Computed values

- TaIrO$_{4}$ [Pmn2$_{1}$, #31]: DFT-PBEsol unit-cell edge length a 3.093 Å, lattice constant b 9.296 Å, c 4.669 Å
- WReSe$_{4}$ [Cm, #8]: PBE+D3(BJ) unit-cell edge length a 13.00 Å, lattice constant b 3.239 Å, c 5.694 Å, ρ$_{calc}$ 9.618 g/cm3, mean NN distance 2.516 Å, lattice angle β of the conventional cell 98.94 °
- cubic BZO [Pm-3m, #221]: DFT-PBEsol unit-cell edge length a 4.190 Å; vs experimental value: a = 4.18 Å (cubic perovskite, single crystal XRD)
- Cu$_{3}$Al$_{5}$ [Pm, #6]: DFT-PBE unit-cell edge length a 4.580 Å, lattice constant b 2.792 Å, c 9.207 Å, lattice angle β of the conventional cell 100.3 °
- 24R-silicon carbide, As dopant on a C site (site 3 of 8), 4.17% As: DFT (LDA) unit-cell edge length a 3.096 Å, c 60.81 Å, mean distance between the dopant and its 4 nearest neighbours 2.216 Å, relative change in volume per atom 2.948 %
- hexagonal diplatinum silicide: DFT-PBEsol unit-cell edge length a 6.482 Å, c 3.541 Å, ρ$_{calc}$ 16.17 g/cm3, mean NN distance 2.417 Å, smallest interatomic separation 2.368 Å; vs experimental value: a = 6.44, c = 3.573 Å (Fe2P type), density = 16.271 g/cm³ (β, Fe2P type, X-ray density)
- HfZrS$_{2}$Te$_{2}$, 2D sheet: DFT-PBE unit-cell edge length a 3.806 Å, lattice constant b 6.583 Å, thickness between the outermost atoms 3.255 Å
- LuCu$_{5}$ [F-43m, #216], Zn dopant on a Cu site (16-fold site), 1 in 20: DFT-PBE unit-cell edge length a 7.011 Å, mean distance between the dopant and its 16 nearest neighbours 2.945 Å, relative change in volume per atom 0.654 %
- zinc-blende gallium(III) nitride: DFT-PBE unit-cell edge length a 4.548 Å, ρ$_{calc}$ 5.912 g/cm3, mean NN distance 1.969 Å, smallest interatomic separation 1.969 Å; vs experimental value: a = 4.511 Å (cubic), density = 6.02 g/cm³ (zinc blende, 300 K, X-ray density)
- Cu$_{2}$MnSnS$_{4}$ (copper manganese tin sulfide) [Fmm2, #42]: DFT-PBEsol unit-cell edge length a 7.674 Å, lattice constant b 7.677 Å, c 10.70 Å, ρ$_{calc}$ 4.520 g/cm3, mean NN distance 2.311 Å, Sn–neighbour distance averaged over the 4 closest atoms 2.454 Å; vs experimental value: Cu2MnSnS4 (tetragonal, I-42m): density = 4.38 g/cm³
- In7GaN8 [P3m1], Pb substituting for In (site 5 of 7), 14.3% Pb: DFT-PBEsol unit-cell edge length a 3.518 Å, c 23.05 Å, mean distance between the dopant and its 4 nearest neighbours 2.270 Å, relative change in volume per atom 2.815 %
- ordered Ge$_{0.125}$Si$_{0.875}$C [P3m1, #156], Ga dopant on a Si site (site 6 of 7), 14.3% Ga: DFT-PBE unit-cell edge length a 3.130 Å, c 20.86 Å